{"compound": "Be3Eu3AsP2", "space_group": "P-62m, #189", "method": "r2SCAN", "net moment [μB/atom]": 2.5}
{"compound": "lithium nickel aluminum oxide Li3Ni2AlO6", "space_group": "C2/m, #12", "method": "r²SCAN+U", "energy of formation [eV/atom]": -2.0}
{"compound": "lanthanum lutetium fluoride LaLuF6", "space_group": "C2/m, #12", "method": "r2SCAN", "volume [Å³/atom]": 13}
{"compound": "TiV", "space_group": "Pm-3m", "method": "PBE", "theoretical band gap [eV]": 0.0}
{"compound": "strontium lead telluride SrPbTe2", "space_group": "R-3m, #166", "method": "HSE06", "theoretical band gap [eV]": 2.1}
{"compound": "strontium calcium neptunium oxide SrCaNp2O8", "space_group": "C2/m, #12", "method": "r2SCAN", "energy of formation [eV/atom]": -3.2}
{"compound": "erbium nickel phosphide ErNi4P2", "space_group": "P42/mnm, #136", "method": "r2SCAN", "energy of formation [eV/atom]": -0.9}
{"compound": "Ir-Mn-Al compound Ir2MnAl", "space_group": "P4/mmm, #123", "method": "r2SCAN", "magnetisation with spins free to turn [T]": 0.00, "lead of the lowest order, collinear or not, over parallel spins [meV per magnetic atom]": 70}
{"compound": "Sr-Rh-Cu compound SrRh2Cu3", "space_group": "Cmmm, #65", "method": "r2SCAN", "energy of formation [eV/atom]": -0.1}
{"compound": "Bi2LuO4I", "space_group": "P4/mmm, #123", "method": "PBE", "volume [Å³/atom]": 19, "lab value": "volume 17.89 Å³/atom (diffraction)"}
{"compound": "YAgS2", "space_group": "R-3m", "method": "HSE06", "theoretical band gap [eV]": 3.0}
{"compound": "lithium copper cadmium bromide LiCuCdBr4", "space_group": "I-4, #82", "method": "PBE", "density [g/cm³]": 4.03, "energy above competing phases [meV/atom]": 11, "cohesive energy [eV/atom]": 2.51}
{"compound": "Ni3Mo3SiP2", "space_group": "P-62m, #189", "method": "r2SCAN", "net moment [μB/atom]": 0.0}
{"compound": "TiMgTeCl3", "space_group": "P3m1, #156", "method": "r²SCAN+U+rVV10", "remark": "the magnetic order is undecided", "largest atomic moment [μB]": 0.93, "magnetisation [T]": 0.08, "lead of parallel spins over the best other order [meV per magnetic atom]": 0.0}
{"compound": "calcium bromide iodide (CaIBr)", "space_group": "Pnma, #62", "method": "r²SCAN+rVV10", "volume [Å³/atom]": 36}
{"compound": "rubidium neptunium oxide Rb2NpO4", "space_group": "I4/mmm, #139", "method": "r2SCAN", "density [g/cm³]": 6.02, "energy above competing phases [meV/atom]": -130, "cohesive energy [eV/atom]": 5.17}
{"compound": "K2PtCl6-type potassium hexahydridosilicate", "method": "r2SCAN", "density [g/cm³]": 1.60, "energy above competing phases [meV/atom]": -84, "cohesive energy [eV/atom]": 2.52}
{"compound": "iron chloride Fe2Cl3", "space_group": "Cm, #8", "method": "r²SCAN+U+rVV10", "volume [Å³/atom]": 21}
{"compound": "NbNCl", "space_group": "Pmmn, #59", "method": "r²SCAN+rVV10", "net moment [μB/atom]": 0.0}
{"compound": "calcite-type FeBO3", "space_group": "R-3c", "method": "r²SCAN+U", "largest atomic moment [μB]": 4.05, "magnetisation [T]": 0.00, "lead of parallel spins over the best other order [meV per magnetic atom]": -111, "lab value": "ordered moment 4.7 μB (for Fe, 77 K), saturation magnetisation 0.0115 T (300 K, weak ferromagnetic moment)"}
{"compound": "marcasite-type iron diphosphide", "space_group": "Pnnm, #58", "method": "r2SCAN", "density [g/cm³]": 5.18, "energy above competing phases [meV/atom]": -37, "cohesive energy [eV/atom]": 4.25, "lab value": "density 5.12 g/cm³ (X-ray)"}
{"compound": "europium beryllium phosphide EuBe2P2", "space_group": "P-3m1, #164", "method": "r2SCAN", "bulk modulus [GPa]": 82}
{"compound": "Cs-Zr-Sn-Bi compound Cs4ZrSnBi4", "space_group": "I222, #23", "method": "HSE06", "theoretical least direct gap [eV]": 0.85, "density [g/cm³]": 5.30}
{"compound": "CsGeH3", "space_group": "P21/m, #11", "method": "r2SCAN", "energy of formation [eV/atom]": -0.2}
{"compound": "Th3P4-type Np3As4", "space_group": "I-43d", "method": "PBE", "energy of formation [eV/atom]": -0.7}
{"compound": "CaMn3CoB", "space_group": "P6/mmm", "method": "r2SCAN", "density [g/cm³]": 5.21, "cohesive energy [eV/atom]": 3.80, "states at Fermi level [per eV per atom]": 0.362}
{"compound": "SbCl5", "space_group": "P63/mmc", "method": "PBE+D3", "energy of formation [eV/atom]": -0.8}
{"compound": "sodium lutetium tetrafluoride (NaLuF4)", "space_group": "P4/mmm, #123", "method": "HSE06", "theoretical least direct gap [eV]": 9.09}
{"compound": "manganese cobalt iridium germanide MnCoIrGe", "space_group": "F-43m, #216", "method": "r2SCAN", "density [g/cm³]": 12.10, "energy above competing phases [meV/atom]": -8, "cohesive energy [eV/atom]": 5.09, "states at Fermi level [per eV per atom]": 0.25}
{"compound": "Rb2CdSe2O6", "space_group": "R-3m, #166", "method": "HSE06", "theoretical band gap [eV]": 5.3, "lab value": "band gap 4.75 eV (powder, UV-vis diffuse reflectance)"}
{"compound": "NiBe7C2", "space_group": "I4/mmm", "system": "no spin", "method": "r2SCAN", "density [g/cm³]": 3.25, "cohesive energy [eV/atom]": 4.75, "states at Fermi level [per eV per atom]": 0.11}
{"compound": "zinc beryllium oxide Zn2BeO3", "space_group": "Cmc21, #36", "method": "PBE", "net moment [μB/atom]": 0.0}